Calculated properties

We ran DFT-LDA on the C40 TaSi$_2$ (0001) surface (slab thickness = 13.2 Å) and found that its electron work function is 4.33 eV. In the lab, TaSi2 (P6222) shows a work function of 4.71 eV (298 K).

When the FePtNi$_2$ (110) surface (#47) (slab thickness = 8.4 Å) is calculated with DFT (r2SCAN), the near-Fermi-level density of states (DOS, window half-width ≈ 0.2 eV) is 0.852 states/eV per atom, the electron spin polarization in an energy window around E$_F$ is -60.24 % and the max. atomic spin moment m$_s$ is 3.256 μB.

When the In$_2$GaP$_3$ (100) surface (#44) (slab thickness = 8.0 Å) is calculated with HSE06@PBE, the CBM depth below vacuum is 3.70 eV.

We ran DFT (PBEsol) on the ordered Sn$_{0.25}$Si$_{0.25}$Ge$_{0.5}$ (11$\bar{2}$0) surface (#156) (8.2 Å thick hydrogen-passivated film) and found that its CBM depth below vacuum is 3.40 eV.

We ran DFT (PBE) on LuScPt$_2$Bi$_2$ (#160) and found that its unit-cell edge length a is 4.673 angstrom, its cell length c is 22.90 angstrom, its ρ$_{calc}$ is 11.82 g/cm3, its ⟨d$_{NN}$⟩ is 2.833 angstrom and its minimum atomic pair distance r$_{min}$ is 2.810 angstrom.

We ran MACE-MPA-0 (machine-learned potential) on the neutral V$_{Al}$ defect (site 3 of 3) in ordered ZnIn$_{0.5}$Al$_{1.5}$O$_4$ (#1) (pure-element reservoirs, 28-atom supercell) and found that its defect formation energy is 11.16 eV.

When Cd substituting for Ga in wurtzite GaN (P63mc) (1 in 18) is calculated with DFT (PBEsol) (remark: doubtful: the moment doesn't fit the electron count, so bands are partly filled on this k-mesh), the M$_{tot}$ per cell is 0.761 μB and the max. atomic spin moment m$_s$ is 0.097 μB.

When a two-dimensional structure of TiS$_2$ (#164) (5 ML) is calculated with DFT-LDA, the electron work function is 5.92 eV.

We ran DFT (r2SCAN) on double perovskite Ba2MgWO6 (Fm-3m) and found that its unit-cell edge length a is 8.114 angstrom. In the lab, it shows a = 8.101 Å (single crystal, 100 K, single-crystal X-ray diffraction).

We ran RPBE on the (110) surface of TaNbC2 (P4/mmm) (6.7 Å film) and found that its near-Fermi-level density of states (DOS, window half-width ≈ 0.2 eV) is 0.359 states/eV per atom.

When a two-dimensional structure of SnPt$_2$S$_2$Te$_4$ is calculated with DFT (PBEsol), the CBM depth below vacuum is 4.26 eV.

We ran DFT (PBEsol) on the YAl$_3$N$_4$ (11$\bar{2}$0) surface (#156) (slab thickness = 6.5 Å) and found that its CBM depth below vacuum is 2.24 eV.

We ran DFT (PBE) on the Ga$_2$AlAs$_3$ (11$\bar{2}$0) surface (#156) (slab thickness = 6.1 Å) and found that its ⟨d$_{NN}$⟩ is 2.478 angstrom, its slab thickness d between the centres of the outermost atoms is 4.562 angstrom and its minimum atomic pair distance r$_{min}$ is 2.456 angstrom.

When the NaCl-type SrO (001) surface (slab thickness = 10.4 Å) is calculated with DFT (PBE), the ⟨d$_{NN}$⟩ is 2.518 angstrom, the slab thickness d between the centres of the outermost atoms is 7.740 angstrom and the minimum atomic pair distance r$_{min}$ is 2.505 angstrom.

When a (110)-oriented slab of TiO$_2$ (approximately 12 Å thick) is calculated with DFT (PBEsol), the CBM depth below vacuum is 4.54 eV.

We ran DFT (PBEsol) on FeNiF$_4$ (#65) and found that its formation energy per atom is -1.72 eV/atom.

When CdHg$_3$Zn$_2$Te$_6$ (#1) is calculated with PET-MAD-S 1.6 (machine-learned potential), the cell volume per atom is 32.9 Å³ per atom.

When 1H-CaAlSi is calculated with DFT (PBE), the near-Fermi-level density of states (DOS, window half-width ≈ 0.2 eV) is 0.352 states/eV per atom and the avg. Fermi velocity v$_F$ is 6.464 10⁵ m/s.

When PtNiSi2 (Pmc21) is calculated with r²SCAN+rVV10, the formation energy per atom is -0.59 eV/atom.

We ran LAK on the (100) surface of In2TeS (Pmn21) (8.4 Å film) and found that its CBM depth below vacuum is 4.35 eV.

We ran PBE+D3(BJ) on In$_3$Se$_2$S (#8) and found that its cell volume per atom is 28.3 Å³ per atom.

When the VMo$_2$GeSi$_5$ (010) surface (#8) (slab thickness = 9.0 Å) is calculated with DFT-LDA, the near-Fermi-level density of states (DOS, window half-width ≈ 0.2 eV) is 0.678 states/eV per atom, the electron spin polarization in an energy window around E$_F$ is -0.88 % and the max. atomic spin moment m$_s$ is 0.236 μB.

When a two-dimensional structure of ordered WS$_{1.5}$Se$_{0.5}$ (#6) (thickness 1 layer) is calculated with PBE+D3(BJ), the valence band maximum below the vacuum level is 5.50 eV.

When moganite (SiO$_2$) is calculated with DFT (PBEsol), the unit-cell edge length a is 13.90 angstrom, the lattice parameter b is 4.929 angstrom, the cell length c is 8.795 angstrom and the β (conventional cell) is 128.9 deg.